Simulation summary

Calculations on ordered GaTe0.25Se0.75 (space group P3m1) with PBE+D3(BJ) yield a C13 of 12.22 GPa, a C33 of 35.80 GPa, a C44 of 10.62 GPa and a Voigt-Reuss-Hill Poisson ratio ν_VRH of 0.246. Calculations on ordered TaW0.5Mo0.5P2 (space group Pmm2) (-1% axial strain in the [100] direction) with DFT-PBEsol yield a volume of 14.8 Å^3/atom. With DFT-PBEsol, we obtain for ZrO2 (space group P42/nmc) (at 8 GPa) (remark: without LO-TO splitting) a maximum zone-center phonon frequency (no LO-TO splitting) of 678 1/cm. As measured, ZrO2 (tetragonal, P42/nmc) at ambient pressure has a highest zone-centre phonon of 648 cm⁻¹ (powder, Raman spectroscopy). Calculations on InGa2P3 (space group R3) with GFN1-xTB (tight binding) yield a volume of 23.4 Å^3/atom. Calculations on MoSSe (space group P3m1) ((0001) in-plane biaxial strain of -0.75%) with DFT (LDA) yield an electron effective mass of 0.53 m_e. With HSEsol, we obtain for ordered Sr2Mo0.5W0.5CrO6 (space group I4/mmm) (remark: not the ground state; doubtful) a highest spin magnetic moment among all atomic sites of 2.718 Bohr magnetons. Calculations on ordered MgSn0.5Si0.5N2 (space group I-4) with PET-OMat-S+D3(BJ) (machine-learned potential) yield a G_Hill of 76.62 GPa, a Hill-averaged Young's modulus of 196.3 GPa, a C11 of 227.7 GPa, a C12 of 100.6 GPa, a C13 of 126.9 GPa and a C33 of 180.3 GPa. Calculations on PtCu3As2 (space group P-4m2) with DFT (LDA) yield a density of states N(E) averaged over approximately E_F ± 0.2 eV of 0.374 states/eV per atom. Calculations on InGa3C3 (space group P-6m2) with PW91 yield a density of states N(E) averaged over approximately E_F ± 0.2 eV of 0.284 states/eV per atom. With DFT-r2SCAN, we obtain for Y2TaNbO8 (space group C2) (+1.5% uniaxial strain along [010]) a theoretical E_g^dir of 4.418 eV. With DFT-PBEsol, we obtain for calcite-type gallium borate ((0001) in-plane biaxial strain of +1.2%) a volume of 8.7 Å^3/atom. In experiments on unstrained GaBO3 (R-3c), the volume is 8.53 Å³/atom (100 K, diffraction). Calculations on ordered Sn0.5Ge0.1Si0.4 (space group R3m) with PET-MAD-S 1.6 (machine-learned potential) yield a bulk elastic modulus of 55 GPa.